{"formula": "rhombohedral Al4C3", "case": "-2.4% uniaxial strain along [11-20]", "xc": "PBEsol", "remark": "without LO-TO splitting", "top zone-centre optical mode [cm⁻¹]": 856, "expt.": "Al4C3 (R-3m): highest zone-centre phonon 864 cm⁻¹ (the highest of six Raman-active modes, at room temperature, by Raman spectroscopy, on a powder)"}
{"formula": "Ba2LiAuAs2", "sg": "P-6m2", "case": "+2% biaxial strain in the (10-10) plane, other dimensions held", "xc": "r2SCAN+rVV10", "electronic DOS in a window of about ±0.2 eV centered on the Fermi energy [states/eV per atom]": 0.023, "strain energy [meV per atom]": 7.486, "⟨σ_∥⟩ (tension positive) [GPa]": 2.119}
{"formula": "ordered InSe2.5S0.5", "sg": "P1", "case": "+2% uniaxial strain along [001]", "xc": "PET-OMAD-S+D3(BJ) (machine-learned potential)", "remark": "without LO-TO splitting", "top zone-centre optical mode [cm⁻¹]": 298}
{"formula": "VN", "sg": "I41md", "xc": "SCAN0", "remark": "doubtful", "theoretical minimum vertical band gap [eV]": 1.396}
{"formula": "Ga2BP3", "sg": "I-4m2", "xc": "PET-OMAD-S (machine-learned potential)", "remark": "without LO-TO splitting", "top zone-centre optical mode [cm⁻¹]": 644}
{"formula": "Ba2CaSeO6", "sg": "Fm-3m", "xc": "MACE-MPA-0+D3(BJ) (machine-learned potential)", "atomic volume [A^3/atom]": 14.0}
{"formula": "Ta2Nb3CN4", "sg": "P-6m2", "xc": "PBEsol", "remark": "without LO-TO splitting", "top zone-centre optical mode [cm⁻¹]": 696}
{"formula": "Hf2CoN", "sg": "Cmcm", "xc": "r2SCAN", "electronic DOS in a window of about ±0.2 eV centered on the Fermi energy [states/eV per atom]": 0.623}
{"formula": "Na3HgF6", "sg": "R3", "case": "at 4 GPa", "xc": "BLYP", "atomic volume [A^3/atom]": 14.0}
{"formula": "ordered SnZnS0.5Se1.5", "sg": "R3m", "xc": "r2SCAN", "remark": "without LO-TO splitting", "top zone-centre optical mode [cm⁻¹]": 293}
{"formula": "RbCdIrI2Br2Cl2", "sg": "P1", "xc": "r2SCAN", "ω_max(Γ) of the simulation cell [cm⁻¹]": 309.6, "enthalpy of mixing ΔH_mix from the C2 end members RbCdIrBr4Cl2 and RbCdIrI4Cl2 [meV per atom]": -5.404}
{"formula": "RbLuRuH6", "sg": "F-43m", "xc": "HLE16", "mean electronic dielectric constant ε_∞": 4.694, "directionally averaged long-wavelength refractive index": 2.167, "birefringence (n_e − n_o)": 0.000}